{"formula": "Lu6O3N2", "sg": "C2/m", "case": "(100) in-plane biaxial strain of +0.75%", "xc": "PET-MAD-S 1.6 (machine-learned potential)", "average volume per atom [Å3/atom]": 15}
{"formula": "InGaBi2", "sg": "P3m1", "xc": "LDA", "average volume per atom [Å3/atom]": 33}
{"formula": "Ga2Al4P3Sb3", "sg": "P-4m2", "case": "(001) in-plane biaxial strain of -2.4%", "xc": "HSE06", "a-axis length [Å]": 4.003, "c-axis lattice parameter [Å]": 17.85, "theoretical density [g/cm^3]": 4.096, "nearest-neighbor distance averaged over all atoms [Å]": 2.447, "minimum first-shell coordination distance d_min of Ga [Å]": 2.404, "longest center-to-vertex distance in the Ga coordination polyhedron [Å]": 2.585}
{"formula": "LiGaS2", "sg": "Fdd2", "experiment": "LiGaS2 (Pna21): band gap 4.15 eV", "xc": "PBE0", "computed band gap [eV]": 4.9}
{"formula": "T-phase BiFeO3", "case": "+3% axial strain in the [100] direction", "experiment": "BiFeO3 (perovskite): saturation moment per atom 0.01 μB (in a saturating field, 5 K, weak ferromagnetism of canted antiferromagnet, epitaxial film, SQUID magnetometry)", "xc": "TASK", "total magnetic moment per atom [μB per atom]": 0.0}
{"formula": "hcp Co", "sg": "P63/mmc", "experiment": "volume 11.08 Å³/atom (diffraction)", "xc": "MEAM (force field)", "average volume per atom [Å3/atom]": 11}
{"formula": "Cr3Mo3Si2", "sg": "R-3", "xc": "PBEsol", "DOS within ~0.4 eV of E_F [states/eV per atom]": 0.614}
{"formula": "Ir4Pt5", "sg": "I4/mmm", "xc": "PET-OMat-S (machine-learned potential)", "C44 [GPa]": 122.2, "Poisson's ratio (Hill)": 0.332, "longitudinal sound velocity v_l (polycrystalline) [km s⁻¹]": 4.328, "transverse sound velocity v_t of the polycrystalline aggregate [km s⁻¹]": 2.171, "Θ_D (elastic) [K]": 293.3}
{"formula": "VNi2Al", "sg": "P4/mmm", "experiment": "VNi2Al (Heusler, Fm-3m): band gap 0 eV (a metal, no gap)", "xc": "HSE06", "computed band gap [eV]": 0.0}
{"formula": "Y4CuZn", "sg": "P4/mmm", "xc": "OFR2", "computed band gap [eV]": 0.0}
{"formula": "A15 V3Si", "sg": "Pm-3n", "case": "sheared by +0.75% between the [110] and [001] axes", "xc": "rSCAN", "DOS within ~0.2 eV of E_F [states/eV per atom]": 1.460}
{"formula": "Ti3Ga", "sg": "I4/mmm", "case": "+3% biaxial strain in the (001) plane", "xc": "LDA", "DOS within ~0.2 eV of E_F [states/eV per atom]": 1.078, "average electron speed at the Fermi level [10⁵ m/s]": 2.263}
{"formula": "ordered Sc0.4In0.2Ga0.4N", "sg": "P-1", "case": "P-1-type order, 44% pairs of dissimilar atoms", "xc": "HSE06", "remark": "doubtful: it includes the strain energy of another functional's geometry", "ΔE relative to the C2/m configuration [meV/atom]": -1.185}
{"formula": "CoNiP", "sg": "P4/nmm", "case": "(100) in-plane biaxial strain of +1.5%", "xc": "SCAN", "remark": "doubtful: the average over energy may be far from the value at the Fermi level itself, and can even change the other way", "DOS within ~0.2 eV of E_F [states/eV per atom]": 0.172}
{"formula": "Hf2PtSi2", "sg": "C2/m", "xc": "PBEsol", "average volume per atom [Å3/atom]": 16}
{"formula": "SrBi2O6", "sg": "P-31m", "case": "+1% uniaxial strain along [11-20]", "xc": "HSE06", "threshold energy for strong absorption (10 per micrometer) [eV]": 3.444, "R at 589 nm [%]": 12.51, "real refractive index (589 nm)": 2.094, "optical extinction coefficient at a wavelength of 589 nm": 0.000, "real refractive index (193 nm)": 2.001, "optical extinction coefficient at a wavelength of 193 nm": 0.591}
{"formula": "C10H12As2O4", "sg": "P-1", "xc": "r2SCAN+D3(BJ)", "theoretical density [g/cm^3]": 1.914, "nearest-neighbor distance averaged over all atoms [Å]": 1.234, "a-axis length [Å]": 5.665, "lattice parameter b [Å]": 6.582, "average distance from the As site to its 2 nearest neighbors [Å]": 1.511}
{"formula": "MoN", "sg": "P63/mmc", "case": "+2.4% strain along the [1-100] axis, no transverse cell relaxation", "xc": "PET-OMat-S (machine-learned potential)", "strain energy E_s [meV/atom]": 10.02, "longitudinal stress in uniaxial tension (+) or compression (−) [GPa]": 12.98}
{"formula": "TaWMo2C4", "sg": "P3m1", "case": "+2% biaxial strain in the (0001) plane", "xc": "MACE-MPA-0 (machine-learned potential)", "average volume per atom [Å3/atom]": 11}
{"formula": "MgZnHg2Te4", "sg": "I-42m", "case": "+3% biaxial strain in the (001) plane", "xc": "TPSSh", "computed minimum direct band gap [eV]": 0.963}
{"formula": "ordered MgS0.25Se0.5Te0.25", "sg": "C222", "case": "+0.8% axial strain in the [001] direction", "xc": "HSE06", "computed band gap [eV]": 3.2}
{"formula": "YIrIn", "sg": "C2/m", "xc": "PBEsol", "B_0 [GPa]": 88}
{"formula": "Cr3N2", "sg": "R-3c", "xc": "PBEsol+DMFT", "highest long-lived on-site d-electron moment in the paramagnetic (PM) phase [Bohr magnetons]": 0.395, "highest instantaneous on-site magnetic moment of the d electrons [Bohr magnetons]": 2.002, "quasiparticle mass enhancement factor m*/m_b": 1.444}
{"formula": "HfW3N4", "sg": "C2/m", "xc": "vdW-DF-cx", "DOS within ~0.2 eV of E_F [states/eV per atom]": 0.384}